Crystal & Space group & Case & Method & Remark & Result & measured \\
\hline
MnTaSe3 & No. 11 & - & rVV10 & - & shortest distance from Mn to its first shell of neighbours 2.469 Å; longest distance from Mn to its first shell of neighbours 3.046 Å & - \\
alpha-GeS & - & - & r2SCAN & - & electron effective mass 0.29 m_e & - \\
SrCd6ZnAg3 & No. 38 & external pressure of 6 GPa & PET-OMAD-S (machine-learned potential) & - & volume 20 Å³/atom & - \\
ordered FeAl1.5Ga0.5 & No. 5 & - & r2SCAN & - & bulk modulus 162 GPa & - \\
Ti2Co5NiAl4 & No. 139 & +1.5% [001] uniaxial strain & r2SCAN & - & lattice constant a 4.092 Å; lattice constant c 17.14 Å; density 6.444 g/cm³; mean distance to the nearest neighbour 2.483 Å; shortest distance from Ti to its first shell of neighbours 2.483 Å; longest distance from Ti to its first shell of neighbours 2.510 Å & - \\
KLiAgF6 & P-31c & - & PET-MAD-S 1.6 (machine-learned potential) & - & lowest optical phonon at the zone centre (negative if imaginary) -168.8 cm⁻¹ & - \\
Nb12MoW3 & I4/mmm & +1% biaxial strain in the (001) plane & MACE-MPA-0 (machine-learned potential) & - & energy relative to the unstrained cell 4.014 meV/atom; mean in-plane stress, positive in tension 3.599 GPa & - \\
Pb3Hg4STe6 & R3m & - & PET-OMAD-S (machine-learned potential) & without LO-TO splitting & highest zone-center phonon 215 cm-1 & - \\
CuAgC4N6 & No. 38 & -1% (001) biaxial strain & OFR2 & - & calculated band gap 2.4 eV & - \\
Au2In & No. 62 & fixed Pd2In cell & LDA & - & density of states within about 0.4 eV of the Fermi level 0.261 states/eV per atom & - \\
TaV2MoO6 & No. 146 & -0.8% (0001) biaxial strain & PBEsol & - & volume 10 Å³/atom & - \\
MnFe3Ge4 & No. 146 & - & PBEsol+DMFT & - & largest lasting moment of a d shell in the paramagnet 1.355 μB; largest instantaneous moment of a d shell 2.284 μB; mass enhancement of the quasiparticles 2.109 & - \\
Ca3VN3 & No. 63 & - & PBEsol & - & volume 15 Å³/atom & volume = 16.04 Å³/atom (diffraction) \\
MoZn & I4/mmm & - & WC & - & density of states within about 0.2 eV of the Fermi level 0.385 states/eV per atom & - \\
Pd7Al3 & No. 12 & - & SCAN+rVV10 & - & calculated band gap 0.0 eV & - \\
Tl2GeSe3 & No. 2 & +1.5% (001) biaxial strain & HSE06 & - & calculated band gap 1.8 eV & unstrained Tl2GeSe3 (triclinic, P-1): band gap = 1.7 eV \\
FeZnPb2O6 & No. 146 & +1.5% [0001] uniaxial strain & r2SCAN & - & density of states within about 0.2 eV of the Fermi level 0.175 states/eV per atom; spin polarisation near the Fermi level -81.82 %; largest spin moment on one atom 3.977 μB; energy relative to the unstrained cell 1.105 meV/atom; uniaxial stress, positive in tension 2.120 GPa & - \\
C4H12Br4CuN2 & No. 15 & - & HSE06+D3 & - & magnetic moment 0.0 μB/atom & - \\
Zr2InB & No. 166 & - & PBEsol+SOC & - & volume 19 Å³/atom & - \\
IF5 & Cmc21 & at 4 GPa & HSE06+D3 & - & longest distance from I to its first shell of neighbours 1.929 Å; change in volume -17.97 % & - \\
GeSSe & P2 & - & rev-vdW-DF2 & doubtful: it relaxed to a cell whose proportions differ from the given one's by over 8% & formation energy -0.3 eV/atom & - \\
Sr2Pd4ZnPb3 & No. 115 & - & r2SCAN & - & density 8.969 g/cm³; mean distance to the nearest neighbour 2.865 Å; lattice constant a 4.746 Å; lattice constant c 10.58 Å; mean distance from the Pb site to its first shell of neighbours 2.711 Å & - \\
Mg4LaIn3 & No. 123 & - & PET-OMat-S (machine-learned potential) & - & formation energy -0.2 eV/atom & - \\
RbB3S5 & No. 1 & - & HSE06 & - & calculated smallest direct gap 3.621 eV & - \\